Simulation summary

Compound & Space group & Case & Functional & Result & lab value \\
\hline
CdMnSeTe & Cm, monoclinic & - & PBEsol & lattice constant a 7.400 Å; b-axis length 4.347 Å; c 7.528 Å; density 5.426 g/cc; mean nearest-neighbor separation 2.556 Å; conventional-cell β 109.1 ° & - \\
In₂Ga₂Se₃Te & - & freestanding sheet & PBEsol & lattice constant a 3.919 Å; b-axis length 6.807 Å; mean nearest-neighbor separation 2.525 Å; thickness between the outermost atoms 5.306 Å; shortest Te nearest-neighbour distance 2.624 Å; largest Te–ligand distance in the first coordination shell 2.794 Å & - \\
GaP & - & - & LDA & lattice constant a 5.387 Å; density 4.279 g/cc; mean nearest-neighbor separation 2.333 Å; shortest interatomic distance involving Ga 2.333 Å & a = 5.45 Å (zincblende, table headed low temperature), density 4130 kg/m³ (cubic -43m) \\
Ti3HfCN3 & R3m & +4.5% biaxial strain in the (0001) plane & r2SCAN & lattice constant a 3.211 Å; c 29.20 Å; density 7.189 g/cc; mean nearest-neighbor separation 2.191 Å; shortest N nearest-neighbour distance 2.149 Å; largest N–ligand distance in the first coordination shell 2.282 Å & - \\
Cd₂CuO₃ & Immm, orthorhombic & (100) plane strained biaxially by +0.5% & PBEsol & lattice constant a 3.147 Å; b-axis length 3.780 Å; c 12.19 Å; density 7.704 g/cc; mean nearest-neighbor separation 2.042 Å; shortest Cu nearest-neighbour distance 1.890 Å & - \\
Nb₂Cr₂CN & P4mm, tetragonal & (001) plane strained biaxially by -2.25% & r2SCAN & lattice constant a 2.978 Å; c 7.403 Å; density 7.991 g/cc; mean nearest-neighbor separation 2.079 Å; shortest N nearest-neighbour distance 2.037 Å; largest N–ligand distance in the first coordination shell 2.356 Å & - \\
WMoTe4 & P-6m2 & - & rVV10 & lattice constant a 3.598 Å; c 14.24 Å; density 8.219 g/cc; mean nearest-neighbor separation 2.767 Å & - \\
Co2Ni2Al3 & R-3m & +2.4% biaxial strain in the (0001) plane & PBEsol & lattice constant a 2.712 Å; largest Co–ligand distance in the first coordination shell 2.712 Å & - \\
orthorhombic BaTiO₃ & - & - & PBE & lattice constant a 3.982 Å; b-axis length 5.808 Å; c 5.859 Å; density 5.715 g/cc; mean nearest-neighbor separation 2.069 Å; shortest O nearest-neighbour distance 1.849 Å & a = 3.99, b = 5.669, c = 5.682 Å (diffraction, on the paper's own axes); BaTiO3 (perovskite, P4mm): density 6.02 g/cm³ \\
LiMnAs & P4/nmm, tetragonal & - & PBEsol & lattice constant a 4.072 Å; c 6.067 Å; density 4.516 g/cc; mean nearest-neighbor separation 2.517 Å; shortest Mn nearest-neighbour distance 2.471 Å; largest Mn–ligand distance in the first coordination shell 2.471 Å & a = 4.255, c = 6.164 Å (tetragonal, 293 K, powder XRD), density 4.02 g/cm³ (LiMnP type, measured density) \\
spinel HgCr₂S₄ & - & - & PBEsol & lattice constant a 10.17 Å; density 5.470 g/cc; mean nearest-neighbor separation 2.400 Å; shortest Hg nearest-neighbour distance 2.497 Å; largest Hg–ligand distance in the first coordination shell 2.497 Å & a = 10.206 Å (spinel), density 5.32 g/cm³ (spinel) \\
Ba₂Mn₂VF₁₂ & P1̄, triclinic & - & PBE+U & lattice constant a 5.659 Å; b-axis length 6.973 Å; c 7.756 Å & - \\